First-principles data

wurtzite indium arsenide (No. 186)
functional: vdW-DF-cx
remark: doubtful: it includes the strain energy of another functional's geometry
enthalpy of formation: -0.15 eV/atom
experimental value: InAs (F-43m): formation enthalpy -58.6 kJ/mol, or -0.304 eV/atom (298 K)

BaAlSiH (P3m1)
functional: DFT-PBEsol
enthalpy of formation: -0.48 eV/atom

In4GaSb3As2 (Cm)
functional: PET-OMat-S (machine-learned potential)
enthalpy of formation: -0.16 eV/atom

Sn3Se2Te (P-3m1)
functional: PET-OMAD-S (machine-learned potential)
enthalpy of formation: -0.39 eV/atom

Cd3Se2S (No. 36)
functional: DFT (LDA)
enthalpy of formation: -0.58 eV/atom

CdPbSTe (No. 160)
functional: PET-MAD-S 1.6 (machine-learned potential)
enthalpy of formation: -0.56 eV/atom

FeB-type TiSi (Pnma)
functional: DFT-PBEsol
enthalpy of formation: -0.86 eV/atom
experimental value: formation enthalpy -143 kJ/mol (mass spectrometry)

Al6NiRh3RuIr (No. 69)
functional: DFT-PBE
enthalpy of formation: -0.93 eV/atom